| compound | symmetry | system | method | remark | result | observed |
|---|---|---|---|---|---|---|
| HKSn (010) surface | P21/m, #11 | 9.2 Å film | GW (G₀W₀@r2SCAN) | - | theoretical minimum direct band gap 1.727 eV | - |
| SrZn2F6 | C2/m | - | r²SCAN | - | theoretical minimum direct band gap 5.483 eV | - |
| CaP2Zr | - | (11-20)-oriented slab, about 9 Å thick (on the ordered crystal's own axes), with Cd for the outermost Ca | HSE12s+SOC | - | theoretical minimum direct band gap 0.327 eV | - |
| Pd3Rb2S4 | Fddd, #70 | - | DFT-LDA | - | theoretical minimum direct band gap 1.290 eV | - |
| HfSTe | Pm | sheet, 1 layer | HSE06+D3(BJ) | doubtful: the cells may differ in a second way, such as a distortion that only some of them made, so their differences needn't come from the stated change | theoretical minimum direct band gap 0.914 eV | - |
| Cd2CsP2Rb | P-3m1, #164 | - | HISS | - | theoretical minimum direct band gap 1.242 eV | - |
| AlAsGeSr2 (100) surface | P21/m, #11 | 14.6 Å film | HSE | - | theoretical minimum direct band gap 0.820 eV | - |
| KTlI2 | R-3m | - | r²SCAN | - | theoretical minimum direct band gap 3.464 eV | - |
| Ba2F6Mg | - | (100)-oriented slab, about 8 Å thick (on the ordered crystal's own axes), with Cl for the outermost F | HSE | - | theoretical minimum direct band gap 6.395 eV | - |
| CdSe2Te2Zn3 (11-20) surface | R3m, #160 | 4.2 Å film | HSE | - | theoretical minimum direct band gap 3.099 eV | - |
| fluorite CaF2 (311) surface | - | 4.9 Å film | HSEsol | - | theoretical minimum direct band gap 7.098 eV | bulk CaF2 (Fm-3m): smallest direct gap 12.1 eV (far-UV reflectance) |
| HgAlSCl | P3m1 | (11-20) surface, 5.4 Å film | HISS+SOC | - | theoretical minimum direct band gap 3.674 eV | - |
| In2SeS | Pmn21 | (110) surface, 11.4 Å film | HSE12 | - | theoretical minimum direct band gap 1.554 eV | - |
| CuSbSr (11-20) surface | P63/mmc, #194 | 6.7 Å film | HSE | - | theoretical minimum direct band gap 0.984 eV | - |
| NiO6SrTe | P312, #149 | - | HISS | - | theoretical minimum direct band gap 4.079 eV | - |
| Sc2Te3 (010) surface | C2/c, #15 | 6.1 Å film | GGA-PBEsol | - | theoretical minimum direct band gap 0.719 eV | - |
| Bi2SnZn (110) surface | I-42d, #122 | 4.6 Å film | SG4 | - | theoretical minimum direct band gap 0.648 eV | - |
| O4WZn (010) surface | P21/c, #14 | 11.7 Å film | WC | - | theoretical minimum direct band gap 2.455 eV | - |
| HNa2PZn | P21/m, #11 | - | TASK | - | theoretical minimum direct band gap 2.783 eV | - |
| RaAgPoF | P4/nmm | (100) surface, 9.4 Å film | HSE | - | theoretical minimum direct band gap 1.292 eV | - |
| As2Ca2Ra (11-20) surface | P-3m1, #164 | 12.2 Å film | HISS+SOC | - | theoretical minimum direct band gap 1.697 eV | - |
| Ba4SSe3 (11-20) surface | R-3m, #166 | 6.9 Å film | HISS | - | theoretical minimum direct band gap 2.187 eV | - |
| ZnIn2GeN4 | I-42m | (100) surface, 9.5 Å film | HISS | - | theoretical minimum direct band gap 0.670 eV | - |
| CuBO2 | I-42d | (110) surface, 15.2 Å film | HSE | - | theoretical minimum direct band gap 3.046 eV | - |
| HgNaPS4 | I-4, #82 | - | HISS | - | theoretical minimum direct band gap 4.319 eV; direction-averaged hole mass mh (harmonic mean) 1.481 m₀ | - |
| N3Sr2V (001) surface | C2/c, #15 | 12.2 Å film | HISS+SOC | - | theoretical minimum direct band gap 3.309 eV | - |
| AgS2Y (11-20) surface | P3m1, #156 | 10.0 Å film | HSE | - | theoretical minimum direct band gap 3.216 eV | - |
| GaIn2PSb2 (11-20) surface | P3m1, #156 | 8.7 Å film | HSEsol | - | theoretical minimum direct band gap 1.455 eV | - |
| Te2W | P-6m2, #187 | nanosheet, 1 layer | TASK | - | theoretical minimum direct band gap 1.236 eV | - |
| InLiMgO3 (010) surface | Imm2, #44 | 4.3 Å film | HSEsol | - | theoretical minimum direct band gap 3.469 eV | - |
| KPSe5Ti (001) surface | C2/m, #12 | 13.1 Å film | HSE | - | theoretical minimum direct band gap 1.963 eV | - |
| AlGa3InSb5 (010) surface | Cm, #8 | 6.6 Å film | HISS+SOC | - | theoretical minimum direct band gap 0.893 eV | - |